DFT results

| formula | symmetry | system | theory | remark | result | experiment |
|---|---|---|---|---|---|---|
| Hf2ZrSnO8 | Pmm2 | - | PBEsol | doubtful | direction-averaged hole mass mh (harmonic mean) 1.473 mₑ | - |
| WZ indium phosphide | - | - | PBE | without LO-TO splitting | highest-frequency Γ mode without LO–TO splitting 314 1/cm | InP (zinc blende (B3), F-43m): highest zone-centre phonon = 306.9 cm⁻¹ (confocal micro-Raman) |
| Ba₃NNa | P6₃/mmc, No. 194 | -1% biaxial strain in the (10-10) plane | PBEsol | - | cell volume per atom 41.0 Å³/atom | - |
| lutetium niobate (LuNbO₄) | P2/c, No. 13 | -0.75% biaxial strain in the (001) plane | r2SCAN | - | cell volume per atom 11.7 Å³/atom | - |